First-principles data

[PBEsol] CsCl-type SrCd, indium substitutional on cadmium, x_In = 6.25%: lattice constant a = 3.977 Å, mean distance from the doped site to its 8 nearest neighbours = 3.448 Å, change in volume per atom = -0.140 %
[r²SCAN] GeSi5N8 (Pm): lattice constant a = 7.659 Å, lattice constant b = 2.934 Å, lattice constant c = 7.685 Å
[PBEsol] cubic Laves phase TiCo2, nickel substitutional on cobalt, 1 in every 16 substituted: lattice constant a = 6.557 Å, mean distance from the doped site to its 6 nearest neighbours = 2.329 Å, change in volume per atom = 0.193 %
[PBE] Ca3CTe (Pm-3m), I substituting for Te, 1 in 7: lattice constant a = 5.040 Å, mean distance from the doped site to its 12 nearest neighbours = 3.638 Å, change in volume per atom = 0.444 %
[PBEsol] SrAl2Si2, thin film exposing the (11-20) face, ca. 8 Å thick, in the ordered crystal's own setting: lattice constant a = 7.240 Å, lattice constant b = 7.339 Å, mean distance to the nearest neighbour = 2.599 Å, height between the outermost atoms = 6.521 Å
[PBE] SnGeSiN4 (Pm): lattice constant a = 8.221 Å, lattice constant b = 3.153 Å, lattice constant c = 8.271 Å
[r²SCAN] TaNbO5 (Pm), Cl substituting for O (next to 2 Ta), 1 in 20: lattice constant a = 3.835 Å, lattice constant b = 3.900 Å, lattice constant c = 6.926 Å, mean distance from the doped site to its 2 nearest neighbours = 2.432 Å, change in volume per atom = 0.925 %
[PBEsol] HfO2 (P42/nmc): lattice constant a = 3.552 Å, lattice constant c = 5.131 Å, density = 10.80 g/cm³; vs experimental value: HfO2 (tetragonal, P42/nmc): density 10010 kg/m³
[PBE] TiNbO4 (P-421m): lattice constant a = 4.766 Å, lattice constant c = 6.021 Å, density = 4.973 g/cm³, mean distance to the nearest neighbour = 2.003 Å, shortest distance between two atoms = 1.992 Å
[PBEsol] TiTa2NbC4 (P2/m), B substituting for C (next to 1 Nb, 3 Ta and 2 Ti), 6.25% B: lattice constant a = 5.413 Å, lattice constant b = 3.124 Å, lattice constant c = 5.420 Å, mean distance from the doped site to its 6 nearest neighbours = 2.233 Å, change in volume per atom = 0.533 %
[PBEsol] Pb2SSe, sheet: lattice constant a = 4.249 Å, lattice constant b = 4.258 Å, mean distance to the nearest neighbour = 2.709 Å, height between the outermost atoms = 2.802 Å, mean distance from Pb to its 3 nearest neighbours = 2.877 Å
[PBEsol] NbPSe (C2/m): lattice constant a = 5.906 Å, lattice constant b = 12.39 Å, lattice constant c = 3.429 Å, density = 6.593 g/cm³, mean distance to the nearest neighbour = 2.509 Å, mean distance from Se to its 4 nearest neighbours = 2.707 Å
[PBEsol] CoLiO4 (Cmmm): lattice constant a = 6.355 Å, lattice constant b = 6.398 Å, lattice constant c = 2.749 Å, density = 3.858 g/cm³, mean distance to the nearest neighbour = 1.802 Å, mean distance from Li to its 6 nearest neighbours = 1.997 Å
[r²SCAN] GeSi7C8 (R3m), nitrogen substitutional on carbon (site 2 of 8), x_N = 4.17%: lattice constant a = 3.094 Å, lattice constant c = 60.74 Å, mean distance from the doped site to its 4 nearest neighbours = 1.942 Å, change in volume per atom = -0.371 %
[LDA] ZnIn2S4 (Fd-3m): lattice constant a = 10.46 Å; vs experimental value: a = 10.622 Å
[r²SCAN] CdSb2 (Pna21): lattice constant a = 11.20 Å, lattice constant b = 6.230 Å, lattice constant c = 6.192 Å, density = 5.472 g/cm³, mean distance to the nearest neighbour = 2.810 Å, shortest distance between two atoms = 2.804 Å
[PBE] WMoO6 (P4mm), Nb substituting for Mo, 1 in 4: lattice constant a = 5.360 Å, lattice constant c = 4.063 Å, mean distance from the doped site to its 5 nearest neighbours = 1.937 Å, change in volume per atom = 1.012 %
[PBE] FeMoAs2 (Pmn21), tungsten substitutional on molybdenum, x_W = 12.5%: lattice constant a = 3.349 Å, lattice constant b = 5.816 Å, lattice constant c = 6.342 Å, mean distance from the doped site to its 6 nearest neighbours = 2.559 Å, change in volume per atom = 0.108 %
[r²SCAN] NbPbS2 (P63/mmc), Se substituting for S, 25% Se: lattice constant a = 3.405 Å, lattice constant c = 18.06 Å, mean distance from the doped site to its 3 nearest neighbours = 2.591 Å, change in volume per atom = 2.890 %
[PBE+D3(BJ)] Ga2TeSe (P-6m2), sulfur substitutional on tellurium, 1 in every 8 substituted: lattice constant a = 3.904 Å, lattice constant c = 16.41 Å, mean distance from the doped site to its 3 nearest neighbours = 2.390 Å, change in volume per atom = -1.681 %
[PBE] magnesium telluride (Cmc21), bismuth substitutional on tellurium, +1.5% biaxial strain in the (10-10) plane, 1/16 doping: lattice constant a = 4.676 Å, lattice constant b = 7.847 Å, lattice constant c = 7.611 Å, mean distance from the doped site to its 4 nearest neighbours = 2.910 Å, change in volume per atom = -0.230 %
[PBEsol] MgZnSnO4 (Imma), aluminum substitutional on tin, 1 in every 4 substituted: lattice constant a = 5.998 Å, lattice constant b = 6.042 Å, lattice constant c = 8.531 Å, mean distance from the doped site to its 4 nearest neighbours = 1.821 Å, change in volume per atom = -3.376 %
[PBEsol] Mg4AlSb (R-3m), lithium substitutional on magnesium (10-fold site), 1 in every 16 substituted: lattice constant a = 4.674 Å, lattice constant c = 23.65 Å, mean distance from the doped site to its 10 nearest neighbours = 3.073 Å, change in volume per atom = -0.541 %
[PBE+D3(BJ)] Sb2SeTe2 (R3m): lattice constant a = 4.195 Å, lattice constant c = 29.07 Å, density = 6.496 g/cm³, mean distance to the nearest neighbour = 2.954 Å, mean spacing of the layers = 9.688 Å
[r²SCAN] C15 ZrV2 (Fd-3m), Sc substituting for Zr, 1 in 8: lattice constant a = 7.363 Å, mean distance from the doped site to its 16 nearest neighbours = 3.161 Å, change in volume per atom = 1.102 %
[r²SCAN] cobalt triantimonide (Im-3), palladium substitutional on cobalt, 1 in every 8 substituted: lattice constant a = 9.115 Å, mean distance from the doped site to its 6 nearest neighbours = 2.646 Å, change in volume per atom = 2.125 %
[PBEsol] TaWN2 (Pmm2), fluorine substitutional on nitrogen (next to 4 Ta and 2 W), x_F = 6.25%: lattice constant a = 2.878 Å, lattice constant b = 2.896 Å, lattice constant c = 5.024 Å, change in volume per atom = 1.327 %
[rVV10] WMoTe4 (P-6m2), arsenic substitutional on tellurium (next to 3 W), 1 in every 16 substituted: lattice constant a = 3.595 Å, lattice constant c = 14.01 Å, mean distance from the doped site to its 3 nearest neighbours = 2.566 Å, change in volume per atom = -1.765 %
[PBEsol] W2MoN3 (Amm2), phosphorus substitutional on nitrogen (next to 4 Mo and 2 W), 6.67% phosphorus, +1% biaxial epitaxial strain on (001), i.e. {10-10} referred to the hexagonal parent cell: lattice constant a = 2.890 Å, lattice constant b = 2.875 Å, lattice constant c = 14.97 Å, mean distance from the doped site to its 6 nearest neighbours = 2.340 Å, change in volume per atom = 1.814 %
[PBE] Mn3NiTe4 (P2/m), Sb substituting for Te (next to 5 Mn and 1 Ni), 12.5% Sb: lattice constant a = 5.696 Å, lattice constant b = 4.093 Å, lattice constant c = 7.241 Å, mean distance from the doped site to its 6 nearest neighbours = 2.752 Å, change in volume per atom = -1.565 %
[r2SCAN+D3(BJ)] GeSSe (P-3m1), indium substitutional on germanium (next to 6 S), 1 in every 8 substituted: lattice constant a = 3.528 Å, lattice constant c = 11.96 Å, mean distance from the doped site to its 6 nearest neighbours = 2.568 Å, change in volume per atom = 0.906 %
[r²SCAN] SiGe (I-4m2), arsenic substitutional on germanium (next to 2 Ge and 2 Si), x_As = 16.7%: lattice constant a = 3.923 Å, lattice constant c = 16.69 Å, mean distance from the doped site to its 4 nearest neighbours = 2.469 Å, change in volume per atom = 0.246 %